First-principles data

r2SCAN gives monoclinic HfTaNbWSi$_2$ (No. 8) an aggregate shear-wave velocity V$_S$ of 3.112 km s⁻¹ and a Debye temperature (elastic) of 407.6 K.
r2SCAN+D3(BJ)-ATM gives a neutral S vacancy (next to 4 Sc) in YSc4CuS8 (R3m) (28-atom cell) a calculated largest gap near E$_F$ of 0.807 eV and a calculated energy gap between occupied and unoccupied states of 0.316 eV.
OFR2 gives orthorhombic Ti$_5$Ni$_4$Pd$_2$Al (No. 44) a magnetic moment of 0.19 μB/atom.
PBEsol gives TiMoGe (Pnma) an electronic density of states near the Fermi level (within about 0.4 eV) of 0.548 states/eV per atom.
mBEEF gives the (100) surface of TaSiP (P4/nmm) (5.1 Å film) a WF of 4.94 eV.
rVV10 gives a cubic RhNi$_3$(111) slab (No. 221) (8.2 Å thick) a surface energy of 2.08 J/m^2.
HSE06 gives tetragonal Ba$_4$SnP (No. 123) a calculated band gap E$_g$ of 0.00 eV.
MS-PBEl predicts that neutral He$_{\mathrm{i}}$ in rhombohedral RbTlC$_2$O$_6$ (No. 148) (40 atoms per supercell) (remark: doubtful) has a calculated largest gap near E$_F$ of 2.224 eV.
HSEsol gives tetragonal SrTaIr$_2$Al (No. 119) an electronic density of states near the Fermi level (within about 0.4 eV) of 0.547 states/eV per atom.
BEEF-vdW gives N$_{\mathrm{O}}$ (site 4 of 5) in triclinic LiHFeAsO$_5$ (No. 2) (sublattice concentration 1/20) (remark: not the ground state; doubtful: the moment doesn't fit the electron count, so bands are partly filled on this k-mesh) a total spin moment m$_s$ of the cell of 17.79 μ_B and a largest single-site spin moment (m$_{max}$) of 4.063 μ_B.
PET-OMat-S (machine-learned potential) gives S$_{\mathrm{Br}}$ in monoclinic ScIBr (No. 11) (sublattice concentration 1/8) (remark: doubtful: it includes the strain energy of another functional's geometry) a substitutional energy of -0.77 eV.
LDA gives Nb2MoNi (P4/mmm) (remark: doubtful: it includes the strain energy of another functional's geometry) a ΔH$_f$ of -0.08 eV per atom.
r2SCAN+D3(BJ)-ATM predicts that a neutral Ti vacancy (12-fold site) in TiW (R3) (32-atom cell) (remark: doubtful: the average over energy may be far from the value at the Fermi level itself, and can even change the other way) has an electronic density of states near the Fermi level (within about 0.4 eV) of 0.952 states/eV per atom.
r2SCAN+D3(BJ) predicts that a neutral Sn vacancy (next to 3 S and 3 Se) in Hf2Sn2S7Se (P3m1) (36-atom cell) has a calculated largest gap near E$_F$ of 0.703 eV and a calculated energy gap between occupied and unoccupied states of 0.703 eV.
LDA predicts that neutral V$_{\mathrm{Ir}}$ in cubic Ti$_2$Ir$_6$B (No. 225) (36 atoms per supercell) has an electronic density of states near the Fermi level (within about 0.4 eV) of 0.393 states/eV per atom.
PBEsol+U predicts that Bi$_{\mathrm{V}}$ (site 2 of 3) in trigonal Ba$_5$V$_5$O$_{14}$ (No. 164) (sublattice concentration 1/5) has an electronic density of states near the Fermi level (within about 0.4 eV) of 0.201 states/eV per atom, a spin polarization ratio near the Fermi energy of 3.63 %, a total spin moment m$_s$ of the cell of 2.813 μ_B and a largest single-site spin moment (m$_{max}$) of 1.625 μ_B.
r2SCAN predicts that Ag$_{\mathrm{Pt}}$ in rhombohedral Fe$_3$Pt (No. 166) (sublattice concentration 1/8) has a lattice parameter along the a axis of 8.340 angstrom, a c-axis length of 2.610 angstrom, an average bond length at the dopant site (8 nearest neighbors) of 2.587 angstrom and a per-atom volume change ΔV/V$_0$ of 0.259 %.
r2SCAN predicts that a tetragonal NbNiSi(100) slab (No. 129) (5.3 Å thick) has an electronic density of states near the Fermi level (within about 0.2 eV) of 0.857 states/eV per atom.
PBEsol predicts that orthorhombic PbO$_2$ (No. 62) has a cell volume per atom of 13.4 Å^3/atom. Experimentally, PbO2 (P42/mnm) has a volume of 13.88 Å³/atom (diffraction).
HSE06 predicts that P substituting for As in SrFe2NAs (Cmcm) (1 in 6) (remark: doubtful: it includes the strain energy of another functional's geometry) has a substitutional energy of -18.68 eV.
r2SCAN gives the (10-11) surface of ilmenite-type ZnSnO3 (R-3) (4.4 Å film) a surface energy of 1.77 J/m^2.
PBEsol gives an orthorhombic BiAsS$_3$(010) slab (No. 62) (3.8 Å thick) an average nearest-neighbor distance ⟨d$_{NN}$⟩ of 2.325 angstrom, a film thickness (nucleus to nucleus) of 2.544 angstrom and a shortest interatomic distance of 2.245 angstrom.
PBEsol+DMFT gives Pb$_{\mathrm{Ge}}$ in tetragonal MnGaGe (No. 129) (12.5% Pb substitution) a largest persistent d-electron local moment in the paramagnet of 2.752 μ_B and a max. instantaneous d moment of 3.125 μ_B.
r2SCAN predicts that a trigonal HfZrCSb(11$\bar{2}$0) slab (No. 164) (5.1 Å thick) has an electronic density of states near the Fermi level (within about 0.2 eV) of 0.459 states/eV per atom.
PBEsol gives La2Ni2Ag (P4/mbm) a ΔH$_f$ of -0.29 eV per atom.
PET-MAD-S 1.6 (machine-learned potential) gives RbLiH2Br2Cl2 (C2) a polycrystalline shear modulus in the Voigt-Reuss-Hill approximation of 6.61 GPa, a Hill-averaged Young's modulus of 16.85 GPa, a max. Γ phonon freq. (computed cell) of 1480 cm⁻¹, a ΔH$_{mix}$ relative to RbLiH$_2$Cl$_4$ (I222) and RbLiH$_2$Br$_4$ (I222) of -3.557 meV atom⁻¹, a polycrystalline Poisson's ratio ν (Hill average) of 0.274 and a polycrystalline longitudinal sound velocity of 2.832 km s⁻¹.
HSE06 gives monoclinic MgZnSiO$_4$ (No. 8) a calculated largest gap near E$_F$ of 4.192 eV and a calculated energy gap between occupied and unoccupied states of 4.192 eV.
rSCAN gives a sheet of Sn4PtS5Se5 (Cm) (2 layers) (remark: doubtful) a conduction band minimum below the vacuum level of 5.15 eV.
r2SCAN predicts that Au$_{\mathrm{Cu}}$ (site 4 of 4) in trigonal RhPt$_4$Cu$_7$ (No. 164) (3.57% Au substitution) has an electronic density of states near the Fermi level (within about 0.4 eV) of 0.525 states/eV per atom.
PBEsol gives a hexagonal GdCuCd(10$\bar{1}$0) slab (No. 189) (6.4 Å thick) an electronic density of states near the Fermi level (within about 0.2 eV) of 1.879 states/eV per atom, a spin polarization ratio near the Fermi energy of -43.81 % and a largest single-site spin moment (m$_{max}$) of 7.065 μ_B.
PBEsol+DMFT predicts that Ca2MnTaO6 (P21/m) has a largest persistent d-electron local moment in the paramagnet of 3.901 μ_B and a max. instantaneous d moment of 3.981 μ_B.
PET-MAD-S 1.6 (machine-learned potential) gives orthorhombic VMo$_3$ (No. 71) a polycrystalline shear modulus in the Voigt-Reuss-Hill approximation of 92.26 GPa, a Hill-averaged Young's modulus of 237.5 GPa, a polycrystalline Poisson's ratio ν (Hill average) of 0.287, a polycrystalline longitudinal sound velocity of 5.755 km s⁻¹, an aggregate shear-wave velocity V$_S$ of 3.144 km s⁻¹ and a Debye temperature (elastic) of 422.6 K.